BaLa3 (R-3m), (10-10) surface, 10.8 Å film
functional: HSE
remark: doubtful: it includes the strain energy of another functional's geometry
E_surf: 0.56 J/m2

TaNbMoRh (F-43m), Mo_Ta^0, 32-atom cell, from the pure elements
functional: PET-MAD-S 1.6 (machine-learned potential)
formation energy: 0.84 eV

Sr2Au4AgSn3 (P-4m2)
functional: DFT-LDA
D(E) averaged from about 0.4 eV below to about 0.4 eV above E_F: 0.398 states/eV per atom

(001) NiAu2Zn2 surface (C2/m), 15.9 Å film
functional: vdW-DF2
remark: doubtful: it includes the strain energy of another functional's geometry
E_surf: 0.22 J/m2

CdZnSSe (P-4m2)
functional: HSE
calculated largest energy gap near the Fermi level: 2.071 eV
calculated electronic gap between occupied and empty levels: 2.071 eV
observed: Cd0.5Zn0.5S0.5Se0.5 (wurtzite, P63mc): band gap = 2.45 eV (film, 300 K, optical transmission)

(110) La4YSe5 surface (I4/mmm), 8.9 Å film
functional: r²SCAN
D(E) averaged from about 0.2 eV below to about 0.2 eV above E_F: 0.471 states/eV per atom

TaIrGe (F-43m)
functional: r²SCAN
CBM effective mass: 0.28 m_0

B4P3Sb (Amm2), V_P^0 (site 1 of 2), 64-atom cell, from the pure elements
functional: r²SCAN
formation energy: 2.23 eV

Sr2SnRuO6 (C2/m)
functional: GGA-PBEsol
ΔE_f: -2.03 eV/atom

Mg4Sc6HfZr (I4/mmm)
functional: HSE
calculated E_gap: 0.00 eV

Mg4LaZn8 (C2/m), Li_Mg, 1 in 8
functional: PET-OMat-S (machine-learned potential)
energy of substitution: -0.17 eV

Ga7P3As4 (R3), Cd_Ga (site 3 of 3), 1 in 14
functional: r²SCAN+rVV10
remark: doubtful: it includes the strain energy of another functional's geometry
energy of substitution: 1.58 eV